First-principles data

Crystal	Symmetry	Method	Result	experiment
Ga2Se5	P21, no. 4	HSE06	calculated smallest valence-to-conduction band separation at the same k-point 2.10 eV	-
HgIBr	Cc, no. 9	HSE06	calculated E_g 2.3 eV	HgIBr (alloy, Cmc21): band gap 2.7 eV (approximate absorption edge from UV-vis diffuse reflectance)
rock-salt BiSe	-	r2SCAN+rVV10	mean atomic volume 28 Å^3/atom	volume 26.87 Å³/atom (diffraction)
RbVCl6	R-3	r2SCAN+rVV10	total (electronic + ionic) dielectric constant 12	-
CsMgBr3	P63/mmc, no. 194	r2SCAN+rVV10	magnetic moment 0.0 Bohr magnetons per atom	-
ThNCl	P4/nmm, no. 129	HSE06	calculated E_g 3.6 eV	band gap 3.79 eV (UV-vis diffuse reflectance)
Mg4In3N	P-3m1, no. 164	r2SCAN	mean atomic volume 20 Å^3/atom	-
TiVB2P	R3m	r2SCAN	magnetic moment 0.0 Bohr magnetons per atom	-